Formula; Symmetry; Case; Method; Remark; Result; measured
VMn3O8; R-3m; free-standing 2D crystal, thickness of 2 layers; PBE; -; electron work function 6.7 eV; -
CoAl5; P2/m; -; PBEsol; -; "lattice parameter a 4.726 angstrom; lattice parameter b 2.811 angstrom; c lattice constant 6.484 angstrom"; -
RuRh; P4/mmm; -; PBE; -; compression modulus 287 GPa; -
ordered PbS0.5Se0.5(11-20) surface; R-3m; 4.3 Å thick layer; PBE; -; surface energy per unit area 0.2 J m⁻²; -
β-TaNO(001) surface; -; 10.3 Å thick layer; PBE0@PBE; -; calculated band-gap energy 3.8 eV; bulk TaNO (P21/c): band gap = 2.4 eV (powder, metal-loaded photocatalyst)
Ge3Sb2SeS2Te3; Cm; -; r2SCAN; -; "calculated density 5.200 g cm⁻³; average nearest-neighbor distance 2.592 angstrom; lattice parameter a 12.98 angstrom; lattice parameter b 5.931 angstrom; c lattice constant 8.856 angstrom; interaxial angle β in the conventional cell 112.4 °"; -
SnPtS2Se2; P3m1; neutral Se-on-Pt antisite, 24-atom cell, from the pure elements; PET-OMat-S+D3(BJ) (machine-learned potential); -; E_f 1.8 eV; -
Ti3CN2; P-1; fluorine dopant on a nitrogen site (site 3 of 3), 1 out of 12; r2SCAN; -; substitutional energy -0.8 eV; -
CoMnN2; R3m; (11-20) surface, 8.9 Å film; PBEsol; doubtful; electron work function 5.3 eV; -
AgTaO3 (silver tantalate); R-3c; -; PBEsol; -; V/N 12 Å³/atom; AgTaO3 (R3c): volume = 12.10 Å³/atom (diffraction)
stishovite (silica); P42/mnm; (110) facet, 5.9 Å thick layer; r2SCAN+D4; -; conduction band minimum below the vacuum level 3.5 eV; SiO2 (amorphous): electron affinity = 0.9 eV (298 K)
Hf2TiSnS8; Cm; sheet, 2 layers; PBE+D3(BJ); doubtful; ionization potential (IP) 6.4 eV; -
Fe3Co2(001) surface; I4/mmm; 7.0 Å thick layer; PBEsol; -; total magnetic moment per atom 2.5 μ_B/atom; -
Si2CGe; P-4m2; (100) surface, 5.2 Å film; optB88-vdW; -; electronic density of states near the Fermi level (within about 0.2 eV) 0.363 states/eV per atom; -
Co2FeAl; P4/mmm; -; PBE; -; "lattice parameter a 2.869 angstrom; c lattice constant 5.692 angstrom; calculated density 7.115 g cm⁻³; average nearest-neighbor distance 2.465 angstrom; min. internuclear distance 2.451 angstrom"; -
CaF2-type platinum dialuminide; -; neutral platinum-site vacancy, calculated in a cell of 48 atoms; LAK; -; electronic density of states near the Fermi level (within about 0.4 eV) 0.363 states/eV per atom; -